DFT results

Within DFT-PBEsol, the (010) surface of K3LaF6 (C2/m) (13.3 Å film) is found to have a valence band maximum below the vacuum level of 7.23 eV.

A (10-10) surface slab of Ca2Cu3 (about 11 Å thick, with Eu for the outermost Ca) was studied in DFT-PBEsol (remark: doubtful), where its DOS near E_F (about ±0.2 eV) equals 0.786 states/eV per atom and its near-E_F spin polarization equals 20.36 %.

Neutral antisite vanadium on the Zn sublattice in VPd9Zn2 (P4/mmm) (48-atom cell, from the pure elements) was studied in DFT-PBEsol, where its defect formation enthalpy ΔH_f equals -0.22 eV.

Neutral antisite W on the Hf sublattice (site 2 of 3) in Hf3Ti2W3C4 (P3m1) (48-atom cell, from the pure elements) was studied in DFT-r2SCAN (remark: doubtful: the cells may differ in a second way, such as a distortion that only some of them made, so their differences needn't come from the stated change), where its defect formation enthalpy ΔH_f equals 0.34 eV.

Within optB88-vdW, the NbV2C (010) surface (Cmcm) (4.4 Å film) (remark: doubtful: it includes the strain energy of another functional's geometry) is found to have a surface energy per unit area of 2.89 J/m2.

Within DFT-HSE06, Sb substituting for S in Ti2S3 (R-3) (1 in 18) is found to have a DOS near E_F (about ±0.4 eV) of 0.370 states/eV per atom.

Within DFT-HSE06, a (11-20) film of Zr3O (about 11 Å thick, with Ti for the outermost Zr) is found to have a net magnetic moment μ of 0.36 μB per atom.

Within DFT-PBEsol, La4Ir2Rh (C2/m) is found to have an elastic-constant Debye temperature T_D of 167.2 K.

The (010) surface of Al5PAsSb3 (Imm2) (4.2 Å film) was studied in DFT (LDA), where its conduction band minimum below the vacuum level equals 3.98 eV.

Ti4TaAl5 (P4/mmm) was studied in MACE-MPA-0 (machine-learned potential), where its atomic volume equals 16.3 Å^3/atom.

Within DFT-r2SCAN, In6Al7 (R-3m) is found to have a DOS near E_F (about ±0.4 eV) of 0.390 states/eV per atom.

Within LDA+U, SrVSi2O7 (P21/m) is found to have a calculated widest gap in the density of states around E_F of 2.533 eV and a calculated energy separation between the highest filled and lowest empty states of 2.533 eV.

A (110) surface slab of Pd2Au8Ag (about 8 Å thick (on the ordered crystal's own axes), with Cu for the outermost Au) was studied in DFT-r2SCAN, where its work function Φ equals 4.85 eV.

Mo incorporated on the vanadium sublattice in NbVCu2Ge4 (P4mm) (1 in 4) was studied in DFT-PBEsol, where its DOS near E_F (about ±0.4 eV) equals 0.322 states/eV per atom.

Within r2SCAN+D3(BJ)-ATM, KCuO2 (Cmcm) is found to have an atomic volume of 16.9 Å^3/atom. In the lab, KCuO2 (Cmcm) shows a volume of 17.33 Å³/atom (diffraction).

Within DFT-r2SCAN, AuIn3SnSb (Pmm2) (remark: doubtful) is found to have a lattice constant c of 7.391 Å.